DFT results

Within r²SCAN, AgS2 (Pa-3) is found to have a volume of 20 Å³/atom.
Within HISS, Ce1 Ga6 Ir2 La1 (Amm2) is found to have a volume of 19 Å³/atom.
L12 PdCu3 (Pm-3m) was studied in PET-MAD-S 1.6 (machine-learned potential), where its volume equals 12 Å³/atom. Experimentally, it has a volume of 12.56 Å³/atom (diffraction).
Within PET-MAD-S 1.6 (machine-learned potential), Cl4 Cs1 K1 Pd1 (Pmmm) (+1.5% biaxial strain in the (001) plane) is found to have a volume of 34 Å³/atom.
Within mBEEF, Nb3 Ta2 Ti1 (R-3m) is found to have a volume of 18 Å³/atom.
Within PET-OMat-S (machine-learned potential), Co3 Mn4 Ni1 (Im-3m) is found to have a volume of 12 Å³/atom.
sodium metaaluminate (NaAlO2) (I-42d) was studied in r²SCAN, where its volume equals 12 Å³/atom.
Within DFT-LDA, NaLi3Se2 (P-4m2) is found to have a volume of 19 Å³/atom.